With r²SCAN, we obtain for the (10-10) face of SrRa2Po3 (space group P-3m1) (film 17.4 angstroms in thickness) a γ_surf of 0.62 J/m2. With MACE-MPA-0 (machine-learned potential), we obtain for the point defect In_Sn in strontium orthostannate (Sr2SnO4) (space group Cmce) (substituted fraction x = 1/4) a ΔE_sub of 1.61 eV. With PBE0, we obtain for WMoS2Se2 (space group P-6m2) a calculated largest gap near EF of 1.317 eV and a calculated ε(lowest unoccupied) − ε(highest occupied) of 1.317 eV. Experimentally, WMoS2Se2 (alloy, P63/mmc) has an optical gap of 1.74 eV (nanostructure, UV-Vis absorbance). Calculations on Cu2Mg2Ca (space group C2/m) with r²SCAN yield a DOS within ~0.4 eV of EF of 0.428 states/eV per atom. With r²SCAN, we obtain for Ni3Co3Fe (space group I4mm) a magnetization M of 1.49 μB per atom. Calculations on Sn2Ni9W (space group P4/mmm) with LDA yield a DOS within ~0.4 eV of EF of 0.782 states/eV per atom. Calculations on a (110)-oriented slab of TlHg (ca. 11 Å thick, outermost mercury exchanged for magnesium) with PBEsol+D3(BJ) (remark: doubtful) yield a DOS within ~0.2 eV of EF of 0.472 states/eV per atom. With HSE06, we obtain for the point defect Ni_Fe in FeSc2C2 (space group C2/m) (substituted fraction x = 1/6) a DOS within ~0.4 eV of EF of 0.290 states/eV per atom, a near-EF spin polarization of -11.18 %, a net spin magnetic moment per cell of 9.518 μB and a maximum spin magnetic moment on a single atom of 2.164 μB. With r²SCAN, we obtain for the neutral point defect V_Ti in RuTiK2O6 (space group Fm-3m) (40-atom supercell) an average outward relaxation of the first-neighbor shell around the defect of 0.198 Å and a maximum host-atom displacement of 0.249 Å. Calculations on the point defect Zn_Mg in MgCa3O4 (space group Pmmm) (substituted fraction x = 1/4) with r2SCAN+D3(BJ) yield a ΔE_sub of 2.68 eV. Calculations on Ni2AgAl3 (space group P4/mmm) with r²SCAN yield a volume of 13.2 Å3/atom. Calculations on Al4RuMo (space group Cmmm) with PET-OMAD-S (machine-learned potential) yield a lowest ω_opt(Γ) (< 0 if imaginary) of 60.17 1/cm. With PBEsol+DMFT, we obtain for the point defect F_O (next to 1 Hf and 2 Zr) in ordered Hf0.25Zr0.5Ti0.25O2 (space group C2/m) (substituted fraction x = 1/24) a max. long-lived d moment (PM state) of 0.969 μB and a highest instantaneous on-site magnetic moment of the d electrons of 1.366 μB. With PET-OMat-S (machine-learned potential), we obtain for ordered Hg0.4Zn0.6Se0.4S0.2Te0.4 (space group Cm) an E_f of -0.42 eV per atom. With r²SCAN, we obtain for the point defect S_O in OsRb2O2F4 (space group C2/m) (substituted fraction x = 1/8) a calculated ε(lowest unoccupied) − ε(highest occupied) of 1.080 eV. Calculations on W3Ta2C5 (space group Cm) with r2SCAN+SOC yield a DOS within ~0.4 eV of EF of 0.477 states/eV per atom.